Calculated properties

With optB86b-vdW, we obtain for GeSiCSn (Pmm2) (remark: doubtful: it includes the strain energy of another functional's geometry) a formation energy of 0.41 eV per atom. Calculations on orthorhombic LiLaCdSb$_{2}$ (Pmmm) with DFT (PBEsol) yield a mean atomic volume of 25.2 Å³/atom. With DFT (r2SCAN), we obtain for orthorhombic VWO$_{5}$ (Pnma) a net magnetization of 0.14 μ_B/atom. With DFT (PBEsol), we obtain for orthorhombic Cu$_{2}$NiSn (Amm2) (biaxially strained by +1% in the (001) plane) a unit-cell parameter a of 4.295 Å, a b of 5.484 Å, a cell parameter along the c axis of 9.113 Å, a D$_{calc}$ of 9.423 g/cc, an average distance from each atom to its closest neighbor of 2.562 Å and a shortest Sn–neighbor distance in the first coordination shell of 2.647 Å. Calculations on orthorhombic SnPbHf$_{2}$O$_{6}$ (Amm2) (biaxially strained by +1% in the (010) plane) with SevenNet-0 (machine-learned potential) yield an energy relative to the unstrained structure of 1.999 meV per atom and an average in-plane normal stress (+ tensile, − compressive) of 2.168 GPa. Calculations on a 2D form of Sn$_{2}$GeMgO$_{4}$ (uniaxial ε = +1.6% along the shortest lattice translation) with DFT (PBEsol) (remark: doubtful) yield a CBM effective mass of 1.83 m0. With PBE+D3(BJ), we obtain for cubic CsH (Pm$\bar{3}$m) a static ε$_{r}$ of 14.5. Calculations on trigonal TiNb$_{3}$Al$_{2}$C$_{2}$ (P$\bar{3}$m1) (biaxially strained by +1% in the (0001) plane) with DFT (PBEsol) yield a density of states within about 0.4 eV of the Fermi energy of 0.391 states/eV per atom. With DFT (PBE), we obtain for K6IrCrF12 (R-3m) a net magnetization of 0.15 μ_B/atom. Calculations on trigonal Bi$_{5}$AsSe$_{3}$Te$_{3}$ (P3m1) (biaxially strained by +1% in the (0001) plane) with SevenNet-0+D3(BJ) (machine-learned potential) yield an energy relative to the unstrained structure of 0.937 meV per atom and an average in-plane normal stress (+ tensile, − compressive) of 0.504 GPa. Calculations on monoclinic HfPt$_{2}$NiSi$_{4}$ (Pm) with DFT (r2SCAN) yield a unit-cell parameter a of 5.615 Å, a b of 3.646 Å, a cell parameter along the c axis of 6.013 Å, a D$_{calc}$ of 9.983 g/cc, an average distance from each atom to its closest neighbor of 2.399 Å and an interaxial angle β in the conventional cell of 91.92 deg. Calculations on Bi2Te3-type In2Te3 (R-3m) with PBE+D3(BJ) yield a density of states within about 0.2 eV of the Fermi energy of 0.272 states/eV per atom and an E − E(Imm2) of -5.09 meV per atom. Calculations on tetragonal Pb$_{3}$HfZr$_{2}$O$_{9}$ (P4/mmm) with SevenNet-l3i5 (machine-learned potential) (remark: without LO-TO splitting) yield a top zone-centre optical mode of 718 1/cm. With DFT (PBE), we obtain for tetragonal TiSi$_{3}$O$_{8}$ (P$\bar{4}$m2) (at p = 6 GPa) a mean atomic volume of 18.1 Å³/atom. Calculations on PbSnSTe (P4/mmm) with PET-OMat-S (machine-learned potential) yield a lowest ω$_{opt}$(Γ) (< 0 if imaginary) of -129.7 1/cm. With PET-OMat-S (machine-learned potential), we obtain for rhombohedral IrNi$_{3}$Si$_{4}$ (R3) a compression modulus of 197 GPa. Calculations on tetragonal RuIn$_{3}$ (P4$_{2}$/mnm) ([110] axis strained uniaxially by +3%) with HSE06@PBE (remark: doubtful: the step to a band edge, which was taken from another method's bands, may not hold here) yield a calculated energy band gap of 0.40 eV. Calculations on monoclinic PtCo$_{3}$V$_{2}$Si$_{2}$ (Pm) with PET-OMat-S (machine-learned potential) yield a compression modulus of 170 GPa. Experimentally, Sb2Se3 (Pnma) has a volume of 27.09 Å³/atom (diffraction). Calculations on rhombohedral Sb$_{2}$Se$_{3}$ with DFT-LDA yield a mean atomic volume of 25.7 Å³/atom. With DFT-LDA, we obtain for orthorhombic MgScGaO$_{4}$ (Imma) a calculated energy band gap of 3.33 eV. As measured, KTaO3 (Pm-3m) has a volume of 12.69 Å³/atom (298 K, diffraction). With DFT (PBEsol), we obtain for cubic perovskite KTaO$_{3}$ a mean atomic volume of 12.7 Å³/atom. With MACE-MPA-0+D3(BJ) (machine-learned potential), we obtain for monoclinic InGa$_{7}$PAs$_{7}$ (Cm) a mean atomic volume of 23.3 Å³/atom. Calculations on monoclinic Ge$_{4}$SSe$_{2}$Te (C2/m) with RPBE (remark: doubtful: it includes the strain energy of another functional's geometry) yield a formation energy of -0.14 eV per atom. Calculations on trigonal InGa$_{3}$As$_{2}$Sb$_{2}$ (P3m1) (biaxially strained by +1.6% in the (0001) plane) with DFT (PBE) yield a mean atomic volume of 29.1 Å³/atom.